Calculated properties

DFT (PBEsol) predicts that epsilon-Au$_{3}$In(100) (7.1-Å-thick slab) has a calculated band gap of 0.00 eV. DFT (PBE) gives Fe$_{2}$S$_{3}$(0001) [R$\bar{3}$c, No. 167] (9.1-Å-thick slab) (remark: doubtful) a calculated band gap of 0.00 eV. DFT (PBEsol) predicts that hcp Li(0001) [P6$_{3}$/mmc, No. 194] (7.6-Å-thick slab) has a calculated band gap of 0.00 eV. Measurements on bulk Li (bcc, Im-3m) find a band gap of 0 eV (a metal, no gap). DFT (PBE) gives hexagonal MoP(11$\bar{2}$0) (14.6-Å-thick slab) a calculated band gap of 0.00 eV. Experiment gives bulk MoP (P-6m2) a band gap of 0 eV (a metal, no gap). HSE06@PBE predicts that an ultrathin sheet of ReAg$_{2}$Cl$_{6}$ [R$\bar{3}$, No. 148] (layer number N = 1) has a calculated band gap of 2.51 eV. HSE06 hybrid DFT gives HgTiN$_{2}$(11$\bar{2}$0) [P3m1, No. 156] (5.1-Å-thick slab) a calculated band gap of 2.35 eV. HSE06 hybrid DFT predicts that wurtzite ZnS has a calculated band gap of 3.55 eV. In experiments on it, the band gap is 3.91 eV (2H, 2 K, gap at Gamma). HSE06@PBE gives LaYNb$_{2}$O$_{8}$ [C2, No. 5] a calculated band gap of 5.54 eV. HSE06 hybrid DFT predicts that the (110) surface of 3C-SiC [F-43m] (12.4 Å film, hydrogen-capped) has a calculated band gap of 2.75 eV. Measurements on bulk SiC (3C, F-43m) find a band gap of 2.2 eV (bulk). DFT (PBE) gives ScSbSe2Te [R3m] a calculated band gap of 0.53 eV. LDA (VWN) predicts that 3R-MoS2 [R3m] has a calculated band gap of 0.68 eV. PBEsol0 predicts that Pb$_{4}$Hf$_{2}$ZrSnO$_{12}$ [Amm2, No. 38] has a calculated band gap of 3.94 eV. HSE06 hybrid DFT predicts that a sheet of Bi2Sb2SeTe5 [Pm] (2 layers) has a calculated band gap of 0.69 eV. HSE06 hybrid DFT gives Al$_{4}$As$_{3}$P [Pm, No. 6] a calculated band gap of 0.76 eV. HSE06 hybrid DFT predicts that an ultrathin sheet of MnBi$_{2}$Te$_{4}$ [R$\bar{3}$m, No. 166] (2-layer stack) has a calculated band gap of 1.23 eV. In experiments on MnBi2Te4 (R-3m), the band gap is 0.06 eV (film, 2 layers, 7 eV laser ARPES). DFT (PBEsol) gives MgGeN$_{2}$(11$\bar{2}$0) [R3m, No. 160] (4.8-Å-thick slab) a calculated band gap of 0.71 eV. As measured, MgGeN2 (Pna21) has a band gap of 4.28 eV (film, optical transmittance).